First-principles data

Within PBEsol, cubic VFe2Al (Fm-3m) is found to have a density of states N(E) averaged over approximately E_F ± 0.2 eV of 0.105 states/eV per atom, an arithmetic mean of the Voigt and Reuss shear moduli of 147.3 GPa, an aggregate Young's modulus Y (VRH) of 366.7 GPa, an elastic stiffness constant C11 of 445.6 GPa, an elastic stiffness constant C12 of 136.5 GPa and an elastic stiffness constant C44 of 142.7 GPa.

tetragonal PbMgZr2O6 (P4/mmm) was studied in PBEsol, where its volume equals 14 Å3/atom.

Within PBE, orthorhombic NbW (Cmmm) is found to have a volume of 17 Å3/atom.

Within PBEsol, tetragonal NaSb (P4/mmm) ((001) plane strained biaxially by +2%) (remark: without LO-TO splitting) is found to have a highest phonon wavenumber at q = 0 (without LO–TO splitting) of 175 1/cm.

Within PBE, rhombohedral Sc2LaAlO6 (R3) (pressure: 12 GPa) is found to have a m_h* (harmonic average over directions) of 1.875 m0.

When ZrO2 (P21/c) is measured, the volume is 11.88 Å³/atom (diffraction). Within PBEsol, orthorhombic ZrO2 (Pbcn) is found to have a volume of 12 Å3/atom.

trigonal TaMoN2 (P-3m1) was studied in PBE, where its a equals 2.894 Å, its lattice constant c equals 5.786 Å, its density equals 12.07 g/cm^3 and its ⟨d_NN⟩ equals 2.208 Å.

monoclinic Mo4S6SeTe (Pm) (pressure: 8 GPa) was studied in GLLB-SC (remark: doubtful: the gap is so narrow that the bands may be inverted), where its CBM effective mass equals 0.62 m0.

trigonal Ge2Mo3C3Sn2 (P3m1) was studied in r2SCAN, where its density of states N(E) averaged over approximately E_F ± 0.2 eV equals 0.490 states/eV per atom.

In the lab, Pd (Fm-3m) at ambient pressure shows a volume of 14.75 Å³/atom (diffraction). Within LAK, cubic Pd (Fm-3m) (pressure: 5 GPa) is found to have a volume of 16 Å3/atom.

Within PBE, CrNbCSi (R3m) is found to have a total magnetic moment per atom of 0.2 Bohr magnetons per atom.

monoclinic Ga3In3As2Sb4 (Cm) was studied in PBEsol, where its average distance from the In site to its 4 nearest neighbors equals 2.756 Å.